First-principles data

1. ZrTiBr8 [P2]: r²SCAN+D3(BJ)-ATM (remark: doubtful) hole conductivity effective mass (directional harmonic mean) 1.310 m₀
2. tetragonal FeCu2Ga4 [I4/mmm], on the lattice of FeCu2Al4: r²SCAN+rVV10 spin polarisation in the vicinity of the Fermi level -27.15 %, largest atomic spin magnetic moment 1.770 Bohr magnetons
3. rhombohedral Hf2NbN2 [R-3m]: r²SCAN+rVV10 V/N 13.5 A^3/atom
4. tetragonal CsK2AsO4 [I-42m]: MACE-MPA-0 (machine-learned potential) lowest q = 0 optical phonon frequency ν_opt (minus sign if imaginary) 41.22 cm^-1
5. cubic TiNbAl4 [F-43m]: SCAN V/N 15.7 A^3/atom
6. Cs4OCl2 [I4/mmm]: N12 (remark: doubtful) hole conductivity effective mass (directional harmonic mean) 1.052 m₀
7. GaPS2Se2 [P1]: DFT-r2SCAN V/N 24.9 A^3/atom
8. monoclinic AuAg2 [C2/m]: DFT-r2SCAN V/N 17.3 A^3/atom
9. monoclinic ordered Sc2Se1.5Te1.5 [Cm]: HSE06+D3 ⟨d⟩ from the Sc site to its 6 NNs 2.810 angstrom
10. tetragonal Ba3Lu2Se6 [I4/mmm]: r²SCAN-L computed VBM–CBM gap 1.45 eV
11. MnFePt [Imm2], on the lattice of MnFeNi: PBEsol+DMFT largest screened d-shell local moment in the paramagnetic phase 0.629 Bohr magnetons, maximum equal-time d-shell moment 2.144 Bohr magnetons, m*/m_band 1.690
12. tetragonal ZrS [P4/nmm]: mBEEF near-Fermi-level density of states (DOS, window half-width ≈ 0.2 eV) 0.635 states/eV per atom
13. rhombohedral Al4C3 [R-3m]: PET-OMAD-S (machine-learned potential) V/N 11.5 A^3/atom [experimental value: volume 11.42 Å³/atom (diffraction)]
14. Ir2PtAl4 [R-3m]: DFT-PBEsol ΔEf -0.88 eV per atom
15. triclinic ordered Si0.5Ge0.5O2 [P1], at 4 GPa: DD-PBE0+SOC computed VBM–CBM gap 8.61 eV
16. rhombohedral LaInF6 [R-3]: SevenNet-l3i5 (machine-learned potential) ΔEf -3.37 eV per atom